Computed values

Compound  Symmetry  Case  Functional  Remark  Bulk elastic modulus [GPa]  measured
MgCd2HgTe4 (magnesium cadmium mercury telluride)  P3m1  -  PET-OMat-S (machine-learned potential)  -  33  -
TiTa4Hf5  P4/mmm  -  r²SCAN  -  129  -
Mn-Cd compound MnCd2  P4/mmm  cell parameters taken from MnAl2  r²SCAN  doubtful  218  -
Lu3CP  Cmcm  -  HSE06  -  96  -
Mg3Cd4Se7 (magnesium cadmium selenide)  R3m  -  PBEsol  -  50  -
CsMg4SbP2  P4/mmm  -  r²SCAN  -  29  -
Nb-Mn-Ga compound NbMn2Ga  Fm-3m  cell parameters taken from MoMn2Ga  MACE-MPA-0 (machine-learned potential)  -  234  -
HfSi3Se8  C2/m  -  SevenNet-l3i5 (machine-learned potential)  -  46  -
Mn-Fe-Pd compound MnFePd2  I4/mmm  cell parameters taken from TiFePd2  SevenNet-l3i5 (machine-learned potential)  -  117  -
BaZrAs2  P63/mmc  -  SevenNet-l3i5 (machine-learned potential)  -  67  -
Ti-Re-Fe compound TiReFe4  F-43m  -  PET-OMat-S (machine-learned potential)  -  170  -
Ir-Pt compound IrPt  I41/amd  -  vdW-DF2  -  213  Ir0.5Pt0.5 (fcc solid solution, Fm-3m): bulk modulus 321 GPa (300 K, synchrotron XRD in diamond anvil cell)
GdCuGe (gadolinium copper germanide)  P63/mmc  -  PET-OMat-S (machine-learned potential)  -  81  -
Ti-Ag-Au-Al compound Ti8AgAuAl6  I4/mmm  -  MACE-MPA-0 (machine-learned potential)  -  132  -
Cs2PdH6 (cesium palladium hydride)  Fm-3m  -  SOGGA  -  14  -
Pb4Po3Te  Pm-3m  -  HSE06  -  40  -